[GGA-PBEsol] Mg3CdHg2Se2Te4 in P1 (remark: doubtful: it relaxed to a cell whose proportions differ from the given one's by over 8%): compression modulus = 41 GPa
[r2SCAN+rVV10] Hf6Te3Se in Amm2: density of states within about 0.4 eV of the Fermi energy = 0.434 states/eV per atom
[GGA-PBEsol] CaYCuS3 in C2/m: cell volume per atom = 20.2 Å³/atom
[mTASK] LiZrPdAl in F-43m: CBM effective mass = 1.09 m_0
[SevenNet-l3i5 (machine-learned potential)] Ca2Sn3As in Cm: compression modulus = 38 GPa
[r²SCAN] defect chalcopyrite CdIn2Te4 in I-4, P = 2 GPa: cell volume per atom = 34.0 Å³/atom [measured: CdIn2Te4 (I-4) at ambient pressure: volume = 34.10 Å³/atom (diffraction)]
[Stillinger-Weber (force field)] CdHgZn2S4 in R3m, -3% uniaxial strain along [11-20]: strain energy per atom = 5.831 meV per atom, σ_uniaxial (tensile > 0) = -2.548 GPa
[GGA-PBEsol] Pt2PdSn in P4/mmm: density of states within about 0.4 eV of the Fermi energy = 0.333 states/eV per atom, polycrystalline shear modulus in the Voigt-Reuss-Hill approximation = 74.67 GPa, VRH Young's modulus = 200.7 GPa, max. Γ phonon freq. (computed cell) = 198.7 cm^-1, polycrystalline Poisson's ratio ν (Hill average) = 0.344, polycrystalline longitudinal sound velocity = 4.421 km s⁻¹
[rVV10] ZrPtS3Te in P3m1, -1% equibiaxial strain in (0001) (remark: doubtful: the gap is so narrow that the bands may be crossed or inverted): calculated minimum direct energy gap = 0.605 eV
[r²SCAN] HfHgS2 in P3m1 (remark: without LO-TO splitting): highest phonon wavenumber at q = 0 (without LO–TO splitting) = 330 cm^-1
[r²SCAN] KLu2TaO6 in C2/m: average high-frequency dielectric constant = 3.791, direction-averaged n(0) = 1.947
[HSE] BaSr2S3 in Immm: cell volume per atom = 29.3 Å³/atom
[MS-B86bl] Pb6S5 in C2/m: cell volume per atom = 28.1 Å³/atom
[PET-OMat-S (machine-learned potential)] Y2Sc2Ge2N in I4/mmm: polycrystalline shear modulus in the Voigt-Reuss-Hill approximation = 55.81 GPa, VRH Young's modulus = 138.3 GPa, elastic constant C11 = 185.3 GPa, elastic constant C12 = 45.47 GPa, elastic constant C13 = 46.67 GPa, elastic constant C33 = 148.6 GPa
[LDA] Mg2ZrN2 in P-3m1: formation energy = -1.50 eV per atom
[SevenNet-l3i5 (machine-learned potential)] ScSb2Se4Br in C2/m: θ_D from elastic constants = 158.2 K